Computed values

HgSnSTe [C2/m] (cell parameters taken from PbSnSTe) was studied in DFT-PBEsol, where its lowest optical-branch frequency at the BZ center (negative for an imaginary mode) equals -56.34 cm^-1.
HfV2C2 [R-3m] was studied in HSEsol, where its D(E) averaged from about 0.2 eV below to about 0.2 eV above EF equals 0.240 states/eV per atom.
SnPbSi2O8 [P2/m] was studied in BLYP, where its calculated band gap Eg equals 0.19 eV.
Within optB88-vdW, SrCaIr4Ge4 [Cmmm] (+1% biaxial strain parallel to (001)) is found to have a D(E) averaged from about 0.2 eV below to about 0.2 eV above EF of 0.281 states/eV per atom, an energy relative to the unstrained structure of 2.623 meV per atom and a mean biaxial stress (tension positive) of 2.207 GPa.
CrP2 [P6_3/mmc] was studied in DFT-PBEsol, where its bulk modulus K equals 152 GPa.
Rh2O3(II)-type Ga2O3 was studied in DFT-PBEsol, where its V/N equals 9.4 A^3/atom. As measured, Ga2O3 (C2/m) has a volume of 10.44 Å³/atom (273 K, diffraction).
Al3N2P [Imm2] (-1.6% biaxial strain in the (001) plane) was studied in DFT-PBEsol, where its V/N equals 12.9 A^3/atom.
CuGaGe [F-43m] was studied in DFT-r2SCAN (remark: without LO-TO splitting), where its ω_max(Γ) equals 192 cm^-1.
Within DFT-r2SCAN, TiS [P63/mmc] (+4.5% shear strain between [11-20] and [1-100]) (remark: without LO-TO splitting) is found to have an ω_max(Γ) of 346 cm^-1.
PdSe2 [P2_1/c] (-2% biaxial strain parallel to (001)) was studied in DFT (LDA), where its lowest optical-branch frequency at the BZ center (negative for an imaginary mode) equals 51.40 cm^-1.
Cu2CdGeS2Se2 [C2] was studied in HISS+SOC, where its calculated lowest direct bandgap equals 1.820 eV and its mh* (harmonic average over directions) equals 0.357 m₀.
Within DFT-HSE06, HfPdCuGe2 [I-4m2] (remark: without LO-TO splitting) is found to have an ω_max(Γ) of 327 cm^-1.